Simulation summary

At the PW91 level, post-perovskite calcium iridate (biaxially strained by +1.6% in the (001) plane) shows an electronic DOS in a window of about ±0.2 eV centered on the Fermi energy of 0.607 states/eV per atom, a near-EF spin polarization of -7.47 % and a maximum spin magnetic moment on a single atom of 0.286 Bohr magnetons.
According to DFT (LDA), 4H-carborundum (biaxially strained by -4.5% in the (0001) plane) has a strain energy of 88.47 meV/atom and an avg. in-plane stress (+ = tension) of -33.32 GPa.
According to PBE+D3(BJ), GeSiN2O in Cm, No. 8 ((001)-plane biaxial strain: -1.5%, cell clamped out of plane) has a strain energy of 5.577 meV/atom and an avg. in-plane stress (+ = tension) of -4.338 GPa.
According to DFT-PBE, B2 RhFe in Pm-3m, No. 221 has a density of 9.708 g/cm³, a mean NN distance of 2.603 angstrom, a length of lattice vector a of 3.006 angstrom and an avg. NN distance at the Fe site (8 neighbors) of 2.603 angstrom. Experimentally, it has a = 2.997 Å (CsCl, ferromagnetic phase, above about 350 K).
According to DFT-PBEsol, ideal beta-cristobalite germanium oxide has a V/N of 21.5 A^3/atom. Measurements on GeO2 (P42/mnm) find a volume of 9.22 Å³/atom (diffraction).
At the AM05 level, K2Te in Fm-3m (remark: doubtful) shows a hole effective mass (harmonic mean over directions) of 2.598 m_0.
At the DFT (LDA) level, Ta2O5 (tantalum(V) oxide) in Pmm2, No. 25 (biaxially strained by +1.6% in the (001) plane) (remark: doubtful) shows a strain energy of 7.505 meV/atom.
According to GLLB-SC, Zn6SSe3Te2 in P3m1, No. 156 (under an applied pressure of 3 GPa) has a hole effective mass (harmonic mean over directions) of 0.280 m_0.
At the LDA (VWN) level, Re3C in Cmcm (on the lattice of Re3B) shows an electronic DOS in a window of about ±0.2 eV centered on the Fermi energy of 0.437 states/eV per atom.
According to DFT-PBE, RbI (rubidium iodide) in P63/mmc, No. 194 (pressure: 1 GPa, input structure: P63/mmc) has a calculated E_gap of 3.86 eV. Experiment gives RbI (rocksalt, Fm-3m) at ambient pressure a band gap of 6.1 eV.
According to DFT (LDA), LaTi2AlO6 in Cm (on the lattice of LaTi2SbO6) has an electronic DOS in a window of about ±0.2 eV centered on the Fermi energy of 0.248 states/eV per atom.
At the DFT-PBE level, Ga2Al2SbAs3 in R3m, No. 160 shows a V/N of 25.1 A^3/atom.
At the DFT-PBEsol level, Co3Ni in P2/m, No. 10 (uniaxial strain ∥ [001]: +1.5%) shows a net magnetization of 1.37 μB/atom.
At the r2SCAN+rVV10 level, Ga2Al4N3Sb3 in P3m1 (at 2 GPa) shows a length of lattice vector a of 3.103 angstrom, a c of 24.52 angstrom, a density of 5.316 g/cm³, a mean NN distance of 2.193 angstrom, a shortest N–neighbor distance in the first coordination shell of 1.861 angstrom and a d_max from N to its first coordination shell of 2.073 angstrom.
According to GW (G0W0@PBEsol), TiSiC2 in P63mc has a calculated E_gap of 1.68 eV.
At the DFT (LDA) level, TaNbN2 in P-6m2, No. 187 shows a V/N of 10.5 A^3/atom.